Computed values

Task: estimate the r²SCAN result for In7P2As2Sb3 [R3m] (-1.2% uniaxial strain along [0001]).
Answer: energy relative to the unstrained cell 1.205 meV/atom and uniaxial stress, positive in tension -1.045 GPa

Task: estimate the HSE06 result for ScHfZnSn [P4mm].
Answer: calculated band gap 0.00 eV

Task: estimate the r²SCAN result for ordered Na₃AlAs₁.₅P₀.₅ [Cm, no. 8].
Answer: static dielectric constant 15.4

Q: What does PET-OMat-S (machine-learned potential) give for ZnRh₂Ba₂ [R3̄m, no. 166] (-2.4% biaxial strain in the (0001) plane)?
A: The lowest optical phonon at the zone centre (negative if imaginary) is 30.27 cm⁻¹.

Q: What does rVV10 give for SbNSe [P2₁/c, no. 14] (remark: doubtful)?
A: The lattice constant a is 8.626 Å.

Task: estimate the HSE06 result for Ga₂ScLa [P4/mmm, no. 123] (+1% uniaxial strain along [001], other dimensions held).
Answer: density of states within about 0.2 eV of the Fermi level 0.447 states/eV per atom and mean Fermi velocity 5.049 10⁵ m/s

Q: What does GGA-PBEsol give for Ta2Ag [P4/nmm] (on the lattice of Ta2Pd)?
A: The lowest optical phonon at the zone centre (negative if imaginary) is 85.85 cm⁻¹.

Q: What does r²SCAN give for Hf₂N₂S [P3̄m1, no. 164]?
A: The lowest optical phonon at the zone centre (negative if imaginary) is 122.5 cm⁻¹, the mean lattice thermal conductivity at 300 K is 14.36 W/(m K), the lattice thermal conductivity across the c axis at 300 K is 17.03 W/(m K), the lattice thermal conductivity along the c axis at 300 K is 9.008 W/(m K) and the mean lattice thermal conductivity at 300 K with a single isotope of each element is 14.55 W/(m K).

Task: estimate the r²SCAN result for ZnCo [Pm3̄m, no. 221] (remark: doubtful).
Answer: net magnetic moment 0.54 μB per atom

Q: What does HSE06 give for MgS [P6₃mc, no. 186] (started as P63mc)?
A: The calculated band gap is 4.56 eV.

Q: What does HSE06 give for SrGeF₆ [Fm3̄m, no. 225] (-1.2% biaxial strain in the (111) plane)?
A: The calculated band gap is 8.70 eV.

Task: estimate the optB88-vdW result for Zn₂Pb₃Se₅ [R3m, no. 160].
Answer: mean electron effective mass 0.18 electron masses

Q: What does GGA-PBEsol give for NbRb₂CsSe₃Te [Cm, no. 8] (+3% uniaxial strain along [010]) (remark: without LO-TO splitting)?
A: The highest zone-center phonon frequency is 317 cm⁻¹.

Task: estimate the PET-OMat-S (machine-learned potential) result for InAl4N5 [R3m].
Answer: elastic constant C44 93.49 GPa, Poisson's ratio (Hill average) 0.245, Vickers hardness (empirical estimate) 15.98 GPa, longitudinal speed of sound in a polycrystal 8.670 km/s, transverse speed of sound in a polycrystal 5.037 km/s and elastic Debye temperature 733.8 K

Task: estimate the PET-OMat-S+D3(BJ) (machine-learned potential) result for HfO₂ [Pnma, no. 62].
Answer: volume 11.5 Å³ per atom
Measurements on HfO2 (P21/c) find a volume of 11.53 Å³/atom (diffraction).

Task: estimate the r²SCAN result for AgPt₃ [I4/mmm, no. 139].
Answer: density 18.40 g/cm³, mean distance to the nearest neighbour 2.804 Å, lattice constant a 3.965 Å, lattice constant c 7.958 Å and mean distance from the Pt site to its 12 nearest neighbours 2.807 Å

Task: estimate the r²SCAN result for ordered In₀.₆Al₀.₄As₀.₂Sb₀.₈ [R3m, no. 160] (+1% biaxial strain in the (10-10) plane).
Answer: lowest optical phonon at the zone centre (negative if imaginary) 29.39 cm⁻¹

Task: estimate the HSE06 result for ordered Ga₀.₆₂₅Al₀.₃₇₅Sb₀.₅As₀.₅ [Amm2, no. 38] (-1.5% uniaxial strain along [100]).
Answer: calculated band gap 0.87 eV

Task: estimate the GGA-PBEsol result for Pd₂MgCa₂ [Immm, no. 71].
Answer: volume 22.0 Å³ per atom

Task: estimate the GGA-PBEsol result for MgMnNi4Au2N2 [I4/mmm] (-3% biaxial strain in the (100) plane) (remark: not the ground state; without LO-TO splitting).
Answer: highest zone-center phonon frequency 720 cm⁻¹

Q: What does r²SCAN give for ordered Ga₀.₇₅Al₀.₂₅ [Pm3̄m, no. 221] (remark: doubtful)?
A: The mean Fermi velocity is 12.32 10⁵ m/s.

Task: estimate the LDA (VWN) result for Y₂BaO₄ [Fd3̄m, no. 227].
Answer: hole mass (harmonic mean over directions) 1.458 m_e

Task: estimate the rVV10 result for Sn₃S₂Se₄ [P3m1, no. 156] (-0.5% uniaxial strain along [0001]) (remark: without LO-TO splitting).
Answer: highest zone-center phonon frequency 289 cm⁻¹

Q: What does MACE-MPA-0 (machine-learned potential) give for Ge7C [Pm]?
A: The formation energy is 0.26 eV per atom.